Computed values

L12 Au3Pt (Pm-3m, #221), -0.5% [111] uniaxial strain by DFT (r2SCAN) (remark: doubtful: the k-mesh, or the interpolation on it, may be too coarse) → average DOS within approximately ±0.2 eV of the Fermi level 0.438 states/eV per atom, Fermi velocity averaged over the Fermi surface 7.204 10⁵ m/s
BaPbZr2O6 (Pmm2) by DFT (r2SCAN) → calculated minimum direct energy gap 4.235 eV
BrClCs2 (P4/mmm, #123), +3.6% (001) biaxial strain by DFT-PBEsol → length of lattice vector a 4.303 Å, unit-cell edge length c 8.201 Å, ρ 4.169 g/cc, average distance from each atom to its closest neighbor 3.651 Å, shortest Cs nearest-neighbour distance 3.632 Å, maximum distance from Cs to its first-shell neighbors 4.303 Å
Al2Ca (I4/mmm, #139) by DFT-PBEsol → average DOS within approximately ±0.2 eV of the Fermi level 0.462 states/eV per atom, G_VRH 17.37 GPa, Young's modulus E in the Hill approximation 45.97 GPa, elastic stiffness c11 55.70 GPa, elastic stiffness c12 28.28 GPa, elastic stiffness c13 49.83 GPa [experiment: Al2Ca (Fd-3m): Young's modulus = 85.5 GPa (nanoindentation)]
AlB2Ga3N6 (Cm, #8), under 2.5 GPa by r2SCAN+D3(BJ) → calculated minimum direct energy gap 2.010 eV
GeSnTe2 (P4/mmm, #123), +1% (001) biaxial strain by DFT-PBE → energy difference ΔE with respect to the unstrained lattice 2.081 meV/atom, mean in-plane stress σ∥ (positive = tensile) 1.220 GPa
CdBe3Se2Te2 (Pm) by PET-OMAD-S (machine-learned potential) (remark: without LO-TO splitting) → top zone-centre optical mode 524 1/cm
AlGa2InO6 (P-3m1, #164) by MACE-MPA-0 (machine-learned potential) (remark: without LO-TO splitting) → top zone-centre optical mode 654 1/cm